SOGGA11-X gives ZrTeS4 in P2/m (+5.4% shear strain between [100] and [010]) a computed smallest direct gap of 3.075 eV.
LAK gives Ruddlesden-Popper Ba4Pb3O10 a computed smallest direct gap of 0.592 eV.
HISS predicts that LiInSSe in I212121 (uniaxial strain ε = -3% along [100]) has a computed smallest direct gap of 3.239 eV.
HISS predicts that ordered Sr0.5Ca0.5F2 in I41/amd has a computed smallest direct gap of 10.30 eV.
r²SCAN gives LiLa2CuO2Se2 in P-4m2 a computed smallest direct gap of 2.277 eV.
HSE predicts that Nb2O5 in C2/m (+1.6% strain along [100], no Poisson relaxation) has a computed smallest direct gap of 4.095 eV. In the lab, unstrained Nb2O5 (orthorhombic, Pbam) shows a band gap of 3.5 eV.
HSEsol gives Li4RaSb2 in R-3m (-1% biaxial strain in the (0001) plane) a computed smallest direct gap of 1.408 eV, an energy relative to the unstrained cell of 1.274 meV/atom and a mean in-plane stress, positive in tension of -0.851 GPa.
r2SCAN0 predicts that Sr3In2As4 in C2/m has a computed smallest direct gap of 1.860 eV.
HSE gives Ge3TiO8 in P2/m (with the lattice vectors of Ge3SiO8) a computed smallest direct gap of 3.324 eV.
HSE predicts that ordered Cs0.5Na0.5I in P4/nmm has a computed smallest direct gap of 4.517 eV.
HSE predicts that clinosafflorite (CoAs2) has a computed smallest direct gap of 0.362 eV. In the lab, it shows a band gap of 0.35 eV (thermal gap, approximate).
DD-RSH-CAM predicts that beta-GaSe in P63/mmc (under biaxial strain of +2% in the (10-10) plane, other dimensions fixed) has a computed smallest direct gap of 2.269 eV. Experiment gives unstrained GaSe (P63/mmc) a smallest direct gap of 1.97 eV (powder, diffuse reflectance).
HSE gives AuIrS2 in R-3m a computed smallest direct gap of 2.591 eV.
GW (G0W0 from HSE06) predicts that LiTaSe2 in P-6m2 has a computed smallest direct gap of 2.143 eV.
r2SCAN-L gives K2UO4 in I4/mmm a computed smallest direct gap of 2.071 eV.
HSE gives KNa4CuO2Se in P4/mmm (uniaxial strain ε = -3% along [001]) a computed smallest direct gap of 3.058 eV.
HSE predicts that ordered Mg0.25Cd0.25Hg0.5Te in P3m1 has a computed smallest direct gap of 0.785 eV.
DD-RSH-CAM predicts that CdTe in R3m has a computed smallest direct gap of 1.849 eV. As measured, CdTe (zinc blende, F-43m) has a band gap of 1.5 eV.
BLYP gives KLi2As in R3m (with the lattice vectors of KLi2P) a computed smallest direct gap of 0.410 eV.
r²SCAN gives YAl2GaN4 in Pmm2 a computed smallest direct gap of 2.960 eV.
B1WC predicts that SrSnSSe in Pmm2 has a computed smallest direct gap of 0.978 eV.
HSE12 gives K3ScCl6 in R-3 (uniaxial strain ε = +0.8% along [0001]) a computed smallest direct gap of 6.418 eV, an energy relative to the unstrained cell of 0.111 meV/atom and a uniaxial stress, positive in tension of 0.147 GPa.
TPSSh predicts that KH2N in P21/m has a computed smallest direct gap of 3.468 eV.
r2SCAN+rVV10 gives Mg3BN3 in P4/mmm (under an applied pressure of 16 GPa) a computed smallest direct gap of 0.703 eV.
HSE gives ordered Ge0.25Si0.75C in P-4m2 (uniaxial strain ε = -3% along [001]) a computed smallest direct gap of 2.135 eV.
PBEsol0 gives Tl2PdHgF6 in C2/m a computed smallest direct gap of 3.777 eV.
TASK gives SrPb2Te3 in P-3m1 a computed smallest direct gap of 2.252 eV.
r2SCAN0 gives Si in P21/m (under an applied pressure of 6 GPa) a computed smallest direct gap of 1.519 eV. When Si (Fd-3m) at ambient pressure is measured, the smallest direct gap is 3.4 eV (298 K, at Γ).
DD-RSH-CAM predicts that RbKAuAs in P21/m has a computed smallest direct gap of 2.046 eV.
MN15-L predicts that B2Ga2Al3P7 in R3m has a computed smallest direct gap of 1.762 eV.
HSE predicts that ordered ZnGe0.5Si0.5P2 in I-42m has a computed smallest direct gap of 1.345 eV and a hole mass (harmonic mean over directions) of 0.265 m_e.
TASK predicts that Na3Ag3Sb2 in R-3m has a computed smallest direct gap of 1.356 eV.